Computed values

When rhombohedral InCd<sub>3</sub> in R-3m, No. 166 is calculated with r²SCAN+rVV10, from the Fermi surface, the mean plasma frequency is 8.52 eV. We ran r²SCAN, from the Fermi surface on filled skutterudite Fe<sub>4</sub>LaP<sub>12</sub> and found that its mean plasma frequency is 1.63 eV. When tetragonal AlZn<sub>4</sub>Cu<sub>5</sub> in P4/m, No. 83 is calculated with r²SCAN, from the Fermi surface, the mean plasma frequency is 8.25 eV. We ran r²SCAN+rVV10, from the Fermi surface on orthorhombic Sr<sub>2</sub>LiGe<sub>3</sub> in Fddd, No. 70 and found that its mean plasma frequency is 0.81 eV. When cubic InBiRbF<sub>6</sub> in F-43m, No. 216 is calculated with r²SCAN, from the Fermi surface, the mean plasma frequency is 2.41 eV. We ran r²SCAN, from the Fermi surface on hexagonal Ti<sub>3</sub>Hf in P6<sub>3</sub>/mmc, No. 194 and found that its mean plasma frequency is 3.60 eV. When monoclinic Zr<sub>4</sub>Hf<sub>2</sub>CsAs<sub>3</sub>Te<sub>6</sub> in C2/m, No. 12 is calculated with r²SCAN, from the Fermi surface, the mean plasma frequency is 3.02 eV. We ran r²SCAN, from the Fermi surface on B2 VRu in Pm-3m and found that its mean plasma frequency is 6.72 eV. When Y2Au6Cd in Immm is calculated with r²SCAN, from the Fermi surface, the mean plasma frequency is 4.67 eV. When cubic SbI<sub>4</sub> in P-43m, No. 215 is calculated with r²SCAN+rVV10, from the Fermi surface, the mean plasma frequency is 2.44 eV. We ran r²SCAN, from the Fermi surface on monoclinic TaHf<sub>3</sub>Sc<sub>8</sub>N<sub>12</sub> in C2/m, No. 12 and found that its mean plasma frequency is 5.62 eV. We ran r²SCAN+rVV10, from the Fermi surface on orthorhombic NbTe<sub>3</sub> in Cmcm, No. 63 and found that its mean plasma frequency is 3.13 eV. We ran r²SCAN+rVV10, from the Fermi surface on trigonal AuPtTe<sub>4</sub> in P-3m1, No. 164 and found that its mean plasma frequency is 4.19 eV. We ran r²SCAN, from the Fermi surface on tetragonal Y<sub>3</sub>S<sub>4</sub> in I4/mmm, No. 139 and found that its mean plasma frequency is 3.73 eV. We ran r²SCAN, from the Fermi surface on Y2MgAg6 in I4/mmm and found that its mean plasma frequency is 4.75 eV. We ran r²SCAN, from the Fermi surface on HoRuGe in Pnma and found that its mean plasma frequency is 3.00 eV. When orthorhombic WTa in Imma, No. 74 is calculated with r²SCAN, from the Fermi surface, the mean plasma frequency is 6.53 eV. We ran r²SCAN, from the Fermi surface on cubic W<sub>3</sub>Nb in Fm-3m, No. 225 and found that its mean plasma frequency is 6.99 eV. We ran r²SCAN, from the Fermi surface on tetragonal WTaC<sub>2</sub> in P4/mmm, No. 123 and found that its mean plasma frequency is 8.61 eV. When monoclinic WTiO<sub>4</sub> in C2/m, No. 12 is calculated with r²SCAN+rVV10, from the Fermi surface, the mean plasma frequency is 0.77 eV. When Cu6Al2Si in Immm is calculated with r²SCAN, from the Fermi surface, the mean plasma frequency is 6.03 eV. When Ti7Pd9Sb9 in C2 is calculated with r²SCAN, from the Fermi surface, the mean plasma frequency is 0.98 eV. When orthorhombic Al<sub>5</sub>Si<sub>3</sub> in Pmma, No. 51 is calculated with r²SCAN, from the Fermi surface, the mean plasma frequency is 5.90 eV. When trigonal Ga<sub>2</sub>Ni<sub>2</sub>Ti in P-3m1, No. 164 is calculated with r²SCAN, from the Fermi surface, the mean plasma frequency is 2.31 eV. When C19H52Br in Pmm2 is calculated with r²SCAN+rVV10, from the Fermi surface, the mean plasma frequency is 1.98 eV. We ran r²SCAN, from the Fermi surface on hexagonal dipalladium silicide and found that its mean plasma frequency is 4.45 eV. Experimentally, it has a plasma energy of 2.8 eV (Drude fit to optical constants). When ErSi in Pnma is calculated with r²SCAN+rVV10, from the Fermi surface, the mean plasma frequency is 3.83 eV. We ran PBEsol, from the Fermi surface on tetragonal Co<sub>3</sub>Lu<sub>5</sub> in P4/ncc, No. 130 and found that its mean plasma frequency is 1.67 eV. We ran r²SCAN, from the Fermi surface on rhombohedral Zn<sub>3</sub>Au<sub>4</sub>Mg in R-3m, No. 166 and found that its mean plasma frequency is 8.48 eV. We ran r²SCAN, from the Fermi surface on orthorhombic Al<sub>4</sub>Cu<sub>3</sub>Si<sub>4</sub> in Ibam, No. 72 and found that its mean plasma frequency is 4.44 eV. We ran r²SCAN, from the Fermi surface on orthorhombic Co<sub>2</sub>VTaSi<sub>2</sub> in Pmn2<sub>1</sub>, No. 31 and found that its mean plasma frequency is 1.19 eV. When tetragonal Ag<sub>4</sub>Pt in I4/m, No. 87 is calculated with r²SCAN, from the Fermi surface, the mean plasma frequency is 6.60 eV.